With the Boltzmann equation for a metal (on r2SCAN's electron-phonon coupling, with PBEsol's spin-orbit correction), we obtain for Bi4Hf3CsAs (space group No. 191) (spin-orbit: if heavy) a phonon contribution to the electrical resistivity at 300 K at the r2SCAN level, with any spin-orbit coupling (SOC) correction included of 58.02 uOhm cm, a phonon-limited resistivity along the most conductive direction at 300 K of 38.90 uOhm cm, a resistivity anisotropy ρ_max/ρ_min of 87.33, an electron MFP at 300 K (r²SCAN, incl. SOC correction if any) of 4.5 nm, a τ_Drude (300 K, r2SCAN, SOC-corrected where applicable) of 7.5 fs and an electrical resistivity of a square nanowire 8 nm wide at 300 K (r2SCAN, with any SOC correction) of 51.3 uOhm cm. Calculations on orthorhombic-I ZrO2 (space group Pbca) with r²SCAN yield an E_form of -3.73 eV/atom. Experiment gives ZrO2 (phase not stated) a formation enthalpy of -3.7915 eV/atom (single crystal, 298.15 K, combustion calorimetry). Calculations on Cd2Sn2Sb3As (space group C2) with HSE06+D3 yield an E_form of -0.03 eV/atom. With first-order quasi-harmonic phonons in HSE06 (with r2SCAN's k-mesh correction), we obtain for Al3GaN4 (space group No. 215) a maximum linear thermal expansion coefficient over all directions at 300 K (HSE06) of 3.1 ppm/K and a maximum absolute principal thermal expansivity at 300 K from HSE06 of 3.1 ppm/K. With r²SCAN, we obtain for kotulskite (PdTe) (space group P63/mmc) an electrical resistivity of a square nanowire 8 nm wide at 300 K (r2SCAN) of 32.4 uOhm cm. With r2SCAN+U, we obtain for TaFe2O5 (space group No. 2) (remark: without LO-TO splitting) a highest Γ-point phonon frequency of 817 1/cm. Calculations on tetragonal scheelite BiVO4 (space group I41/a) with r2SCAN+U yield a mass density of 7.05 g cm⁻³ and an energy above the convex hull of competing phases of -57 meV/atom. As measured, BiVO4 (pucherite, Pbcn) has a density of 6.69 g/cm³. Calculations on Ge2Si (space group Cmcm) with HSE yield a theoretical smallest valence-to-conduction band separation at the same k-point of 0.76 eV. With r²SCAN, we obtain for CuGdO3 (space group No. 57) a largest local moment of 6.86 Bohr magnetons, a magnetic polarization J of 0.00 T and an energy advantage of parallel spin alignment over the best alternative arrangement of -2 meV per magnetic atom. With strained cells' stresses (r2SCAN), we obtain for NaInSb3As (space group Pnma) (temperature: 600, bands: hse06, carriers: electrons, doping: 19) an input longitudinal modulus for the AMSET calculation of 44 GPa. With r2SCAN+rVV10, we obtain for IrMoWB2 (space group No. 44) a magnetization M of 0.00 Bohr magnetons per atom. Calculations on Cu4KSe3 (space group No. 123) (spin-orbit: if heavy) with r²SCAN yield an electrical resistivity of a square nanowire 8 nm wide at 300 K (r2SCAN, with any SOC correction) of 87.0 uOhm cm. With r²SCAN, we obtain for a (10-10)-oriented surface of CoSn-type iron monostannide a work function φ of 4.32 eV. In the lab, FeSn (hexagonal kagome (alternating Fe3Sn and Sn2 layers), P6/mmm) shows a work function of 4.1 eV (film, (0001) face, secondary electron cut-off photoemission). With HSE06 with spin-orbit coupling, we obtain for fluorite-type lead fluoride a theoretical band gap of 5.32 eV. In the lab, it shows a band gap of 5.0 eV (cubic). With r²SCAN, we obtain for Mo4TiCdCs2O16 (space group No. 2) a B0 of 12 GPa. Calculations on antiperovskite BiMg3N (temperature: 600, bands: hse06, carriers: holes, doping: 19) with AMSET without the carriers' screening of phonons (r2SCAN's bands fitted to HSE06's, with spin-orbit coupling) yield a μh (AMSET, 600 K) of 89 cm²/(V s), a second-best-axis μp at 600 K computed with AMSET of 89 cm²/(V s), a relative contribution of polar optical phonons to hole scattering in the pure crystal at 600 K of 98 %, an inverse hole lifetime due to polar phonons in the impurity-free crystal at 600 K of 73.0 per ps, a μp from AMSET at 600 K and 10¹⁹ holes/cm³ of 74 cm²/(V s) and a hole conductivity σp from AMSET (10¹⁹ holes/cm³, 600 K) of 119 S/cm.